DFT results

formula; space group; case; functional; remark; result; measured
cubic Pu4As3P; Pm-3m; +1% biaxial strain in the (001) plane; DFT-HSE06; doubtful: the cells may be in different spin or electronic states, so their differences needn't come from the stated change; "electronic density of states near the Fermi level (within about 0.2 eV) 0.624 states/eV per atom; spin polarisation near the Fermi level 93.43 %; largest on-site spin moment 4.710 μB"; -
Pb3SeTe2; P-3m1; -; MACE-MPA-0 (machine-learned potential); -; volume 33.6 Å^3/atom; -
hexagonal W2Ta; P63/mmc; -; DFT-HSE06; -; electronic density of states near the Fermi level (within about 0.4 eV) 0.552 states/eV per atom; -
MnPb4; Fmmm; +1% biaxial strain in the (001) plane; DFT-PBEsol; "not the ground state; doubtful: the average over energy may be far from the value at the Fermi level itself, and can even change the other way"; electronic density of states near the Fermi level (within about 0.4 eV) 0.662 states/eV per atom; -
cubic cadmium sulfide; F-43m; +3% uniaxial strain along [110]; optB88-vdW; -; volume 26.6 Å^3/atom; unstrained CdS (F-43m): volume 24.81 Å³/atom (diffraction)
hexagonal PdBaO3; P63/mmc; -; DFT-r2SCAN; -; CBM effective mass 1.06 mₑ; -
tetragonal CdMgSi2As4; I-4; -; DFT-HSE06; -; volume 23.6 Å^3/atom; -
TlHgF3; Pm-3m; -; DFT-r2SCAN; doubtful: two programs disagree under PBEsol; formation energy per atom -1.70 eV/atom; -
hexagonal Al3Pt2; P63/mmc; at 6 GPa; PET-OMAD-S (machine-learned potential); -; volume 16.2 Å^3/atom; -
trigonal Ni6SiC2F6; P-31m; -; rev-vdW-DF2; -; volume 10.6 Å^3/atom; -
Ni7CuIn4; P-6m2; -; DFT-r2SCAN; -; volume 13.8 Å^3/atom; -
La2Ru4GeSb3; P-4m2; -; DFT-HSE06; doubtful; electronic density of states near the Fermi level (within about 0.2 eV) 0.549 states/eV per atom; -
tetragonal In2AuTi3; P4/mmm; +1.5% biaxial strain in the (001) plane; rMS-RPBEl; -; volume 18.6 Å^3/atom; -
rhombohedral FeMgF6; R-3; -; optPBE-vdW; doubtful: the average over energy may be far from the value at the Fermi level itself, and can even change the other way; electronic density of states near the Fermi level (within about 0.2 eV) 0.718 states/eV per atom; -
tetragonal V2Ca3O7; I4/mmm; -; DFT-r2SCAN; -; "electronic density of states near the Fermi level (within about 0.4 eV) 0.327 states/eV per atom; spin polarisation near the Fermi level 86.54 %; largest on-site spin moment 0.976 μB"; -
orthorhombic AlCu5Ni6; Immm; -; DFT-r2SCAN; -; "unit-cell edge length a 3.590 Å; lattice parameter b 6.866 Å; lattice constant c 10.73 Å; mass density 8.754 g/cm3; mean distance to the closest neighbouring atom 2.468 Å; distance from nickel to the closest atom in its first coordination shell 2.460 Å"; -
Hf3TiS2Se6; C2/m; -; r2SCAN+D3(BJ); -; directionally averaged hole effective mass (harmonic mean) 0.250 mₑ; -
tetragonal WNb5HfN7; I4mm; -; DFT-PBEsol; -; electronic density of states near the Fermi level (within about 0.4 eV) 0.389 states/eV per atom; -
trigonal ZrHf4Se8Te2; P3m1; -; r2SCAN+rVV10; -; "unit-cell edge length a 3.798 Å; lattice constant c 31.70 Å; mass density 7.096 g/cm3; mean distance to the closest neighbouring atom 2.699 Å; distance from hafnium to the closest atom in its first coordination shell 2.649 Å; maximum distance from Hf to its first-shell neighbors 2.875 Å"; -
tetragonal MnLi2Cl4; I-4; -; TASK; doubtful; directionally averaged hole effective mass (harmonic mean) 4.009 mₑ; -
rhombohedral B5P2BiSb2; R3m; -; DFT-r2SCAN; doubtful: the gap is so narrow that the bands may be crossed or inverted; calculated VBM–CBM gap 0.11 eV; -
trigonal cesium tellurite (Cs2TeO3); P321; -; DFT-r2SCAN; -; B0 21 GPa; -
trigonal PbCa2I6; P-31m; -; DFT (LDA); -; calculated VBM–CBM gap 3.14 eV; -
tetragonal bismuth tantalate (BiTaO4); I41/amd; -; DFT-PBEsol; -; "elastic stiffness c13 87.16 GPa; elastic stiffness c33 238.2 GPa; elastic stiffness c44 25.54 GPa; polycrystalline Poisson's ratio ν (Hill average) 0.374; polycrystalline P-wave velocity 4.599 km s⁻¹; shear sound speed (polycrystalline) 2.064 km s⁻¹"; -